Simulation summary

- B2 NiSi [Pm-3m]: r2SCAN average DOS within approximately ±0.2 eV of the Fermi level 0.238 states/eV per atom, mean carrier speed at the Fermi energy 7.142 10⁵ m/s, energy difference ΔE with respect to the P213 phase 129.7 meV atom⁻¹
- AlGaInP3 [#156], -1% biaxial strain in the (10-10) plane: GFN1-xTB (tight binding) E_strained − E_unstrained 1.900 meV atom⁻¹, avg. in-plane stress (+ = tension) -1.335 GPa
- Pb2S4Se2Ti [#164], on the lattice of TiSn2S4Se2: r2SCAN+rVV10 computed band gap Eg 0.00 eV
- MoN2Ti [#164]: r2SCAN (remark: doubtful) mean carrier speed at the Fermi energy 3.630 10⁵ m/s
- Cl2CsTl [#164], on the lattice of CsTlBr2: PBE computed band gap Eg 3.55 eV
- As4S3Se3, 2D sheet: HSE06@PBE computed band gap Eg 2.42 eV
- CrLiO4Pd2 [#59]: PBE+U maximum site-projected spin moment 3.040 μ_B
- FeTe [#216]: PBEsol (remark: not the ground state) mean atomic volume 24.2 Å³/atom [lab value: FeTe (P63/mmc): volume 17.67 Å³/atom (diffraction)]
- GaIn3Sb4 [#215]: LDA (remark: doubtful) theoretical Vickers hardness (Hv, empirical model) 2.381 GPa, longitudinal sound speed in the polycrystalline material 3.494 km/s, polycrystalline shear wave velocity 1.651 km/s, elastic-constant Debye temperature TD 173.6 K
- MgSn2ZnO4 [P4mm]: r2SCAN+D3(BJ) electron effective mass m* 0.37 m_e
- cubic perovskite O3PbSn [#221]: r2SCAN computed band gap Eg 2.22 eV [lab value: O3PbSn (Fd-3m): band gap 2.8 eV (powder, UV-vis diffuse reflectance)]
- Br6K2Se [#225], -1% uniaxial strain along [110]: LDA (remark: doubtful) electron effective mass m* 0.25 m_e
- HfSSe [P3m1], -1.5% uniaxial strain along [1-100]: PBE+D3(BJ) lowest optical phonon frequency at Γ (imaginary shown as negative) 107.3 1/cm
- AlLa2LuO6 [#6]: PBE electron effective mass m* 0.51 m_e
- AlGa2InO6 [#146]: WC (remark: doubtful: it includes the strain energy of another functional's geometry) E_f -2.09 eV atom⁻¹
- Br4MnZn [#10]: rev-vdW-DF2 electron effective mass m* 0.93 m_e